Simulation summary

Compound  Space group  Case  Theory  Remark  Result  expt.
vacancy-ordered double perovskite RuK<sub>2</sub>Br<sub>6</sub>  -  -  DFT (r2SCAN)  -  lattice constant a 10.32 Å; density 3.974 g/cm³; mean distance to the nearest neighbour 2.747 Å  -
MoNb<sub>5</sub>  Cmmm  -  DFT (r2SCAN)  -  lattice constant a 4.677 Å; lattice constant b 13.79 Å; lattice constant c 3.268 Å; density 8.831 g/cm³; mean distance to the nearest neighbour 2.795 Å; shortest distance from Mo to its first shell of neighbours 2.760 Å  -
InAlRaTe<sub>4</sub>  I222  uniaxially strained by -2.4% along [100]  hybrid DFT (HSE06)  -  lattice constant a 6.790 Å; lattice constant b 8.797 Å; lattice constant c 8.956 Å; density 5.452 g/cm³; mean distance to the nearest neighbour 2.810 Å; shortest distance from Ra to its first shell of neighbours 3.705 Å  -
B3 beryllium monosulfide  -  (111) in-plane biaxial strain of -0.5%  DFT (r2SCAN)  -  lattice constant a 4.860 Å; density 2.377 g/cm³; mean distance to the nearest neighbour 2.102 Å; shortest distance from S to its first shell of neighbours 2.102 Å; longest distance from S to its first shell of neighbours 2.110 Å; strain normal to the (111) plane 0.185 %  unstrained BeS (cubic, F-43m): density 2.36 g/cm³ (298 K); unstrained BeS (zinc blende (B3), F-43m): a = 4.87 Å (powder, 300 K, energy-dispersive x-ray diffraction)
SnIn<sub>4</sub>  C2/m  (001) in-plane biaxial strain of +0.75%  DFT (r2SCAN)  -  lattice constant a 5.632 Å; lattice constant b 3.516 Å; lattice constant c 13.52 Å; density 7.171 g/cm³; mean distance to the nearest neighbour 3.256 Å; shortest distance from In to its first shell of neighbours 3.244 Å  -
AuSb<sub>2</sub> (gold diantimonide)  Pnnm  -  DFT (r2SCAN)  -  lattice constant a 5.464 Å; lattice constant b 6.765 Å; lattice constant c 4.308 Å; density 9.187 g/cm³; mean distance to the nearest neighbour 2.780 Å; mean distance from Au to its 6 nearest neighbours 2.792 Å  AuSb2 (aurostibite, Pa-3): density 9.91 g/cm³ (calculated from lattice constant, X-ray)
beta-platinic oxide  -  uniaxially strained by -4.5% along [001]  hybrid DFT (HSE06)  -  lattice constant a 4.609 Å; lattice constant b 4.552 Å; lattice constant c 2.982 Å; density 12.05 g/cm³; mean distance to the nearest neighbour 1.980 Å; shortest distance from O to its first shell of neighbours 1.980 Å  PtO2 (Pnnm): a = 4.484, b = 4.539, c = 3.136 Å (experimental value quoted from Range et al. 1987, on the paper's own axes); unstrained PtO2 (phase not stated): density 10200 kg/m³ (298 K)
Sc<sub>3</sub>Sb<sub>2</sub>  R-3m  -  DFT (r2SCAN)  -  lattice constant a 6.484 Å; lattice constant c 21.33 Å; density 4.856 g/cm³; mean distance to the nearest neighbour 2.894 Å  -
BaCaAg2As2  P-3m1  +1% biaxial strain in the (11-20) plane  DFT (r2SCAN)  -  lattice constant a 4.577 Å; lattice constant c 8.406 Å; density 5.959 g/cm³; mean distance to the nearest neighbour 2.860 Å; shortest distance from Ag to its first shell of neighbours 2.632 Å; longest distance from Ag to its first shell of neighbours 2.646 Å  -
B2 FeCo  Pm-3m  (111) in-plane biaxial strain of -2%  DFT (r2SCAN)  -  lattice constant a 2.811 Å; density 8.591 g/cm³; mean distance to the nearest neighbour 2.417 Å; shortest distance from Fe to its first shell of neighbours 2.417 Å; longest distance from Fe to its first shell of neighbours 2.484 Å; strain normal to the (111) plane 1.074 %  unstrained FeCo (wairauite, Pm-3m): a = 2.86 Å, density 8.2 g/cm³
ordered Mg<sub>0.75</sub>Zn<sub>0.25</sub>O  C2/m  (010) in-plane biaxial strain of -1.6%  DFT (r2SCAN)  -  lattice constant a 9.725 Å; lattice constant b 3.010 Å; lattice constant c 5.080 Å; density 4.589 g/cm³; mean distance to the nearest neighbour 2.067 Å; shortest distance from O to its first shell of neighbours 2.061 Å  -
ordered In<sub>0.5</sub>Al<sub>0.5</sub>P  P-4m2  external pressure of 1.5 GPa  hybrid DFT (HSE06)  -  lattice constant a 3.993 Å; lattice constant c 11.31 Å; density 3.752 g/cm³; mean distance to the nearest neighbour 2.428 Å; shortest distance from In to its first shell of neighbours 2.511 Å; longest distance from In to its first shell of neighbours 2.520 Å  -
chalcopyrite lithium indium ditelluride  -  (110) in-plane biaxial strain of +2.4%  DFT (r2SCAN)  -  lattice constant a 6.512 Å; lattice constant c 12.98 Å; density 4.553 g/cm³; mean distance to the nearest neighbour 2.797 Å; shortest distance from In to its first shell of neighbours 2.819 Å; longest distance from In to its first shell of neighbours 2.831 Å  unstrained LiInTe2 (chalcopyrite, I-42d): a = 6.398, c = 12.46 Å; unstrained LiInTe2 (tetragonal, I-42d): density 4.87 g/cm³
In<sub>3</sub>ZrHf<sub>2</sub>Mg<sub>6</sub>  C2/m  external pressure of 8 GPa  DFT (r2SCAN)  -  lattice constant a 10.53 Å; lattice constant b 5.960 Å; lattice constant c 7.373 Å; density 6.737 g/cm³; mean distance to the nearest neighbour 2.978 Å; shortest distance from Hf to its first shell of neighbours 2.976 Å  -
In<sub>2</sub>RuFeSc<sub>2</sub>  Amm2  uniaxially strained by +2.4% along [100]  hybrid DFT (HSE06)  -  lattice constant a 4.779 Å; lattice constant b 4.672 Å; lattice constant c 9.601 Å; density 7.382 g/cm³; mean distance to the nearest neighbour 2.732 Å; shortest distance from Ru to its first shell of neighbours 2.700 Å  -
RuCoNiAl3  P4mm  +2% biaxial strain in the (110) plane  DFT (r2SCAN)  -  lattice constant a 2.941 Å; lattice constant c 8.680 Å; density 6.629 g/cm³; mean distance to the nearest neighbour 2.493 Å; shortest distance from Ni to its first shell of neighbours 2.489 Å; longest distance from Ni to its first shell of neighbours 2.941 Å  -
ZnTe  F-43m  -  DFT (r2SCAN)  -  lattice constant a 6.114 Å; density 5.609 g/cm³; mean distance to the nearest neighbour 2.647 Å; shortest distance from Te to its first shell of neighbours 2.647 Å; longest distance from Te to its first shell of neighbours 2.647 Å  a = 6.09 Å (zincblende, 300 K), density 5.72 g/cm³
ordered Mg<sub>0.5</sub>Hg<sub>0.5</sub>S  R-3m  -  DFT (r2SCAN)  -  lattice constant a 3.936 Å; lattice constant c 21.54 Å; density 4.982 g/cm³; mean distance to the nearest neighbour 2.392 Å; shortest distance from Hg to another atom 2.322 Å  -
Na2AcLuSe4  P2/m  -  hybrid DFT (HSE06)  -  lattice constant a 7.420 Å; lattice constant b 4.280 Å; lattice constant c 7.439 Å; density 5.698 g/cm³; mean distance to the nearest neighbour 2.948 Å; β of the conventional cell 109.6 °  -
CoSi  Pnma  +0.5% uniaxial strain along [010]  DFT (r2SCAN)  -  lattice constant a 5.243 Å; lattice constant b 2.907 Å; lattice constant c 5.972 Å; density 6.351 g/cm³; mean distance to the nearest neighbour 2.265 Å; shortest distance from Co to its first shell of neighbours 2.265 Å  unstrained CoSi (B20, P213): density 6.5 g/cm³
MoNbN<sub>2</sub>  Pnnm  -  DFT (PBEsol)  -  lattice constant a 4.933 Å; lattice constant b 5.716 Å; lattice constant c 2.890 Å; density 8.839 g/cm³; mean distance to the nearest neighbour 2.182 Å  -
MoPd4  I4/m  -  DFT (r2SCAN)  -  lattice constant a 6.206 Å; lattice constant c 3.845 Å; density 11.70 g/cm³; mean distance to the nearest neighbour 2.717 Å; shortest distance from Pd to its first shell of neighbours 2.715 Å; longest distance from Pd to its first shell of neighbours 2.848 Å  -
Ni<sub>5</sub>Au  Cmmm  -  DFT (PBEsol)  -  lattice constant a 3.590 Å; lattice constant b 10.72 Å; lattice constant c 3.591 Å; density 11.79 g/cm³; mean distance to the nearest neighbour 2.463 Å; mean distance from Au to its 12 nearest neighbours 2.571 Å  -
SnHf<sub>2</sub>Se<sub>6</sub>  P-3m1  (0001) in-plane biaxial strain of +1.5%  HSE06+D3  -  lattice constant a 3.820 Å; lattice constant c 18.90 Å; density 6.600 g/cm³; mean distance to the nearest neighbour 2.685 Å; shortest distance from Hf to its first shell of neighbours 2.677 Å; longest distance from Hf to its first shell of neighbours 2.678 Å  -
CdSrAsI  R-3m  (0001) in-plane biaxial strain of +2%  r2SCAN+D3(BJ)  -  lattice constant a 4.599 Å; lattice constant c 43.36 Å; density 5.042 g/cm³; mean distance to the nearest neighbour 3.010 Å; shortest distance from Cd to its first shell of neighbours 2.783 Å; longest distance from Cd to its first shell of neighbours 2.786 Å  -
2H-silver aluminium oxide  -  uniaxially strained by +2% along [0001]  DFT (r2SCAN)  -  lattice constant a 2.872 Å; lattice constant c 12.51 Å; density 6.205 g/cm³; mean distance to the nearest neighbour 1.980 Å; shortest distance from Al to its first shell of neighbours 1.922 Å; longest distance from Al to its first shell of neighbours 1.922 Å  unstrained AgAlO2 (P63/mmc): a = 2.896, c = 12.219 Å (structure determination)
ZrSc<sub>4</sub>Mg  P4/mmm  -  DFT (r2SCAN)  -  lattice constant a 3.248 Å; lattice constant c 13.70 Å; density 3.393 g/cm³; mean distance to the nearest neighbour 3.202 Å  -
SnInAu<sub>6</sub>  P-6m2  -  DFT (r2SCAN)  doubtful: two programs disagree under PBEsol  lattice constant a 5.780 Å; lattice constant c 5.231 Å  -
γ-caesium lead triiodide  -  -  hybrid DFT (HSE06)  -  lattice constant a 10.80 Å; lattice constant b 4.860 Å; lattice constant c 18.10 Å; density 5.042 g/cm³; mean distance to the nearest neighbour 3.339 Å; shortest distance from Cs to its first shell of neighbours 3.961 Å  a = 10.434, b = 4.79, c = 17.761 Å (293 K, diffraction, on the paper's own axes)
Ag<sub>3</sub>PS<sub>4</sub> (silver orthothiophosphate)  Pmn2<sub>1</sub>  (001) in-plane biaxial strain of +1.5%  hybrid DFT (HSE06)  -  lattice constant a 7.868 Å; lattice constant b 6.985 Å; lattice constant c 6.510 Å; density 4.482 g/cm³; mean distance to the nearest neighbour 2.246 Å; shortest distance from P to its first shell of neighbours 2.050 Å  Ag3PS4 (Pmn21): a = 7.647, b = 6.858, c = 6.506 Å (diffraction, on the paper's own axes)
GaKGeS<sub>4</sub>  I-4  -  DFT (r2SCAN)  -  lattice constant a 6.602 Å; lattice constant c 8.332 Å; density 2.832 g/cm³; mean distance to the nearest neighbour 2.360 Å; mean distance from S to its 2 nearest neighbours 2.263 Å  -
alpha-lithium boronitride  -  -  DFT (PBEsol)  -  lattice constant a 4.634 Å; lattice constant c 5.142 Å; density 1.794 g/cm³; mean distance to the nearest neighbour 1.696 Å; shortest distance from B to its first shell of neighbours 1.346 Å; longest distance from B to its first shell of neighbours 1.346 Å  a = 4.644, c = 5.259 Å (single crystal, 295 K, single-crystal X-ray diffraction); Li3BN2 (α, tetragonal, P42212): density 1.747 g/cm³ (calculated from X-ray cell)